First-principles data

* Pd4In3Al (P4/mmm): DFT (r2SCAN) ΔHf -0.64 eV/atom
* PtS₂ (R3̄m), 2D form, layer number N = 1: HSEsol (remark: doubtful) directional harmonic mean hole mass ⟨1/mh*⟩⁻¹ 0.774 m_0
* ScTi5Co6 (C2/m), Hf substituting for Ti (site 2 of 3), 1 in 10: DFT (PBEsol) substitutional energy 0.19 eV
* HfLi₂Na₂O₄ (C2/m), (001) surface plane, 18.4 Å thick layer: BEEF-vdW computed bandgap 2.71 eV
* Li2Ba2ZrS5 (C2/m), (010) surface, 8.0 Å film: mTASK valence band maximum below the vacuum level 4.93 eV
* In₇Te₁₀ (R32), nickel replacing indium (Ni_In) (site 1 of 3), site fraction 1/14: r²SCAN+rVV10 (remark: doubtful: the moment doesn't fit the electron count, so bands are partly filled on this k-mesh) net spin magnetization integrated over the cell 1.5 Bohr magnetons, largest local spin magnetic moment μ_spin 0.882 Bohr magnetons
* Co2NiCu3Al6 (Cm): hybrid DFT (HSE06) (remark: doubtful) largest local spin magnetic moment μ_spin 1.475 Bohr magnetons
* Ca2MnI6 (R-3), sheet, 2 layers: optB88-vdW largest local spin magnetic moment μ_spin 4.588 Bohr magnetons
* Mo₂WTa₂Si₃ (C2/c): hybrid DFT (HSE06) DOS near EF (about ±0.4 eV) 0.359 states/eV per atom
* Cu₅CsSe₃ (Pmma), (100) surface plane, 5.0 Å thick layer: DFT (r2SCAN) computed minimum direct band gap 0.565 eV [lab value: bulk Cu5CsSe3 (Pmma): band gap = 1.4 eV (optical absorption)]
* Mg₃S₂Se (Cc), (010) surface plane, 18.3 Å thick layer: hybrid DFT (HSE06) surface energy 0.55 J m-2
* ScClI₂ (C2/m): vdW-DF-cx atomic volume 35.2 Å^3/atom
* ordered AgTe₀.₅S₀.₅ (Pc), neutral vacancy on the silver sublattice (V_Ag) (next to 3 Ag, 1 S and 2 Te), 32-atom host supercell, chemical potentials taken from the elemental phases: DFT-LDA formation enthalpy 0.25 eV
* Au₄PdY (R3m), platinum replacing palladium (Pt_Pd), 25% Pt doping: DFT-LDA DOS near EF (about ±0.4 eV) 0.420 states/eV per atom
* Ag₅Pt (C2/m): DFT (r2SCAN) atomic volume 16.9 Å^3/atom
* ZnPd₂Fe (P4/mmm), (110) surface plane, 5.9 Å thick layer: WC computed bandgap 0.00 eV
* Ca2MgAu3Al4 (P-4m2): DFT (r2SCAN) lattice parameter along the a axis 4.298 Å, c lattice constant 11.12 Å
* Al₂ZnCu₃ (Imma), (001) surface plane, 6.3 Å thick layer: DFT (PBEsol) surface energy 1.18 J m-2
* Al₃CuNb₂ (R3̄m): DFT (PBEsol) atomic volume 14.9 Å^3/atom
* RuTa₄ (I4/m), (110) surface plane, 15.3 Å thick layer: hybrid DFT (HSE06) DOS near EF (about ±0.2 eV) 0.701 states/eV per atom
* SnRh₃Sr₂ (R3̄m), neutral vacancy on the rhodium sublattice (V_Rh), 24-atom supercell: DFT (PBEsol) DOS near EF (about ±0.4 eV) 0.632 states/eV per atom
* Ca2Ru2O7 (I41/amd), Se substituting for Ru, 1 in 8: BEEF-vdW substitutional energy 1.67 eV
* IrZr₃ (Pm3̄n): PET-OMat-S (machine-learned potential) (remark: doubtful: the cell is unstable against strain in DFT) C11 206.5 GPa, C12 104.3 GPa, C44 -1.43 GPa
* NbTa₂P₃ (R32): PBEsol+DMFT largest paramagnetic-state d-shell local moment at long times 0.036 Bohr magnetons, largest instantaneous d-shell magnetic moment 1.712 Bohr magnetons, quasi-particle mass in units of the bare band mass 1.030
* AlPd₂Ba (R3̄m), neutral vacancy on the barium sublattice (V_Ba), 52-atom host supercell, chemical potentials taken from the elemental phases: DFT (r2SCAN) formation enthalpy 2.97 eV
* Cs2MoF5 (P4/mmm), neutral F vacancy (6-fold site), 32-atom cell, from the pure elements: DFT (r2SCAN) (remark: doubtful) formation enthalpy 4.74 eV
* Sc5Co4Cu (P4/mmm): DFT (r2SCAN) lattice parameter along the a axis 3.086 Å, c lattice constant 16.07 Å, density ρ 5.686 g/cm^3, mean NN distance 2.693 Å, shortest interatomic contact 2.675 Å
* ordered Mg₃In₀.₇₅Ga₀.₂₅ (P4/mmm), zinc replacing magnesium (Zn_Mg) (site 4 of 5), site fraction 1/48: hybrid DFT (HSE06) substitutional energy 0.17 eV
* V5W2Cr (I4/mmm), (100) surface, 8.5 Å film: hybrid DFT (HSE06) DOS near EF (about ±0.2 eV) 0.843 states/eV per atom
* AlCo₃Mn₂ (Cmmm), (100) surface plane, 7.9 Å thick layer: DFT (r2SCAN) work function 4.44 eV
* BiSb₅Se₄S₂Te₃ (P1): vdW-DF-C09 (remark: doubtful: it includes the strain energy of another functional's geometry) mixing enthalpy with respect to P1̄ Bi₆Se₄S₂Te₃ and P1̄ Sb₆Se₄S₂Te₃ -2.841 meV/atom
* LaScGa2 (Fm-3m): DFT (r2SCAN) atomic volume 22.8 Å^3/atom